[r2SCAN] rhombohedral Bi₂Te₃ (R3̄m, no. 166): single-crystal elastic constant C33 = 13.9 GPa, single-crystal elastic constant C44 = 7.1 GPa, single-crystal elastic constant C66 = 21.8 GPa; vs expt.: C33 52 GPa (Brillouin scattering near the c axis), C44 27.38 GPa (single crystal, 300 K), C66 23.35 GPa (single crystal, 300 K, sound velocity)
[HSEsol] zincblende AlP (F4̄3m, no. 216): single-crystal elastic constant C33 = 139 GPa, single-crystal elastic constant C44 = 65.3 GPa, single-crystal elastic constant C66 = 65.3 GPa
[PBE+D3] B1 HfN: single-crystal elastic constant C33 = 617 GPa, single-crystal elastic constant C44 = 118 GPa, single-crystal elastic constant C66 = 118 GPa; vs expt.: C44 150 GPa (295 K, neutron scattering)
[PBEsol] TiBaSi₃O₉ (P6̄c2, no. 188): single-crystal elastic constant C33 = 215 GPa, single-crystal elastic constant C44 = 56.4 GPa, single-crystal elastic constant C66 = 58.8 GPa
[PBE0] RuB2-type OsB₂: single-crystal elastic constant C33 = 821 GPa, single-crystal elastic constant C44 = 211 GPa, single-crystal elastic constant C66 = 217 GPa
[LDA] ZnBaF₄ (Cmc2₁, no. 36): single-crystal elastic constant C33 = 84.5 GPa, single-crystal elastic constant C44 = 21.9 GPa, single-crystal elastic constant C66 = 31.2 GPa
[r2SCAN+rVV10] CsH₂PO₄ (P2₁/m, no. 11): single-crystal elastic constant C33 = 43.5 GPa, single-crystal elastic constant C44 = 10.0 GPa, single-crystal elastic constant C66 = 11.7 GPa
[PBE+D3] gamma-Sn₃N₄: single-crystal elastic constant C33 = 254 GPa, single-crystal elastic constant C44 = 128 GPa, single-crystal elastic constant C66 = 128 GPa
[SCAN] orthorhombic VInO₄: single-crystal elastic constant C33 = 155 GPa, single-crystal elastic constant C44 = 48.7 GPa, single-crystal elastic constant C66 = 36.7 GPa
[r2SCANh] Bi₁₂SiO₂₀ (I23, no. 197): single-crystal elastic constant C33 = 133 GPa, single-crystal elastic constant C44 = 21.5 GPa, single-crystal elastic constant C66 = 21.5 GPa; vs expt.: C44 25 GPa (295 K, piezoelectric resonance)
[revPBE+D3] skutterudite Ru₄LaSb₁₂: single-crystal elastic constant C33 = 219 GPa, single-crystal elastic constant C44 = 41.3 GPa, single-crystal elastic constant C66 = 41.3 GPa
[LDA] TiBi₁₂O₂₀ (I23, no. 197): single-crystal elastic constant C33 = 140 GPa, single-crystal elastic constant C44 = 28.2 GPa, single-crystal elastic constant C66 = 28.2 GPa; vs expt.: C44 24 GPa (295 K)
[LDA] rhombohedral B₄C: single-crystal elastic constant C33 = 542 GPa, single-crystal elastic constant C44 = 143 GPa, single-crystal elastic constant C66 = 195 GPa
[revTPSS] orthorhombic ZrCaO₃: single-crystal elastic constant C33 = 253 GPa, single-crystal elastic constant C44 = 80.4 GPa, single-crystal elastic constant C66 = 92.2 GPa
[vdW-DF-cx] Ta4AlC3 (P63/mmc): single-crystal elastic constant C33 = 430 GPa, single-crystal elastic constant C44 = 149 GPa, single-crystal elastic constant C66 = 166 GPa
[PBEsol] antifluorite Be₂B: single-crystal elastic constant C33 = 266 GPa, single-crystal elastic constant C44 = 136 GPa, single-crystal elastic constant C66 = 136 GPa